Calculated properties

When ScZn₃C₂ [#191] is calculated with WC, the E_form is 0.6 eV atom⁻¹. We ran LDA on S (sulphur) [#154] (at p = 1.5 GPa) and found that its electron band mass is 0.83 m_e. As measured, MgZn2O3 (alloy, P63mc) has a band gap of 3.99 eV (film, optical transmission). We ran PBE on MgZn₂O₃ [#8] ((001) biaxial strain, ε_∥ = +1.5%, ε_⊥ = 0) and found that its calculated minimum direct energy gap is 1.720 eV. In the lab, unstrained Co (P63/mmc) shows an ordered moment of 1.71 μB (powder, for Co). We ran PBEsol on hcp cobalt [#194] ((0001) biaxial strain, ε = +2.4%) and found that its density of electronic states g(E) within roughly 0.2 eV on either side of the Fermi level is 0.859 states/eV per atom, its electron spin polarization in an energy window around E_F is -62.39 %, its highest spin moment of any atom is 1.608 Bohr magnetons and its average in-plane stress (tensile positive) is 10.96 GPa. When AlGaB₂N₄ [#111] is calculated with MACE-MPA-0 (machine-learned potential), the E_form is -0.8 eV atom⁻¹. We ran PBE on Ga₂AlSbAs₂ [#119] and found that its E_form is -0.3 eV atom⁻¹. When TaNbN [#8] ((001) biaxial strain, ε = +1.6%) is calculated with PBEsol, the cell volume per atom is 13 A^3/atom. When PdS (palladium(II) sulfide) [#84] (same cell size and shape as PdSe) is calculated with PBEsol, the average nearest-neighbor distance ⟨d_NN⟩ is 2.393 Å and the ⟨d⟩ from the S site to its 4 NNs is 2.433 Å. When Ti₂Nb₃ZrN₆ [#156] is calculated with PBEsol, the E_form is -1.6 eV atom⁻¹. When Sc₂SnHfO₆ [#148] (at p = 3 GPa) is calculated with PBE0+D3(BJ), the calculated energy band gap is 4.3 eV. As measured, TiO2 (P42/mnm) has a volume of 10.40 Å³/atom (diffraction). We ran PBEsol on TiO₂ (titania) [#137] and found that its cell volume per atom is 10 A^3/atom. We ran RPBE on CaIn₂P₂ [#194] (remark: doubtful) and found that its electron band mass is 0.24 m_e. When ordered Sn₀.₃₇₅Ge₀.₆₂₅ [#156] ((0001) biaxial strain, ε = -1%) is calculated with PBEsol, the out-of-plane strain normal to (0001) is 0.393 %. When Y3Fe13Si2 [P6/mmm] is calculated with PBE, the cell volume per atom is 14 A^3/atom. We ran PBE on Ba₆GeN₂Te [#187] ((0001) biaxial strain, ε_∥ = +1%, ε_⊥ = 0) and found that its average nearest-neighbor distance ⟨d_NN⟩ is 2.935 Å, its minimum first-shell distance around N is 2.698 Å and its longest center-to-vertex distance in the N coordination polyhedron is 2.720 Å. We ran PET-OMat-S (machine-learned potential) on ordered Ga₀.₅In₀.₅Sb [#156] ((0001) biaxial strain, ε = -1%) and found that its ΔE vs. the undeformed cell is 1.728 meV per atom and its average in-plane stress (tensile positive) is -0.874 GPa. We ran PBE on Ti2AgCu [P4mm] and found that its cell volume per atom is 16 A^3/atom. When As₂Sb₂SeTe₅ [#8] is calculated with LDA, the cell volume per atom is 28 A^3/atom. We ran PBE+D3(BJ) on HfSnS₂Se₂ [#10] ((100) biaxial strain, ε = -1.5%) and found that its ΔE vs. the undeformed cell is 3.430 meV per atom and its average in-plane stress (tensile positive) is -1.633 GPa. We ran r2SCAN on Li6CuZn [P-6m2] and found that its E_form is 0.0 eV atom⁻¹. We ran PBEsol on SrCaFeNbO₆ [#216] and found that its E_form is -2.6 eV atom⁻¹. As measured, Nb0.5Mo0.5 (alloy, bcc, Im-3m) has a Debye temperature of 380 K (calorimetric). We ran PET-OMat-S (machine-learned potential) on NbMo [#221] and found that its Hill shear modulus is 55.77 GPa, its Young's modulus (Voigt–Reuss–Hill average) is 153.8 GPa, its Hill-averaged Poisson ratio is 0.379, its polycrystalline longitudinal sound velocity is 5.551 km/s, its polycrystalline transverse sound velocity is 2.454 km/s and its elastic Debye temperature θ_D is 321.1 K. We ran PET-OMat-S (machine-learned potential) on MnPtNi₂ [#47] (remark: without LO-TO splitting) and found that its top zone-centre optical mode is 241 cm⁻¹. As measured, GaAs (P63mc) has a highest zone-centre phonon of 267 cm⁻¹ (nanostructure, Raman scattering at room temperature). When wurtzite gallium(III) arsenide ((0001) biaxial strain, ε = -3%) is calculated with PBEsol+D3 (remark: without LO-TO splitting), the top zone-centre optical mode is 290 cm⁻¹.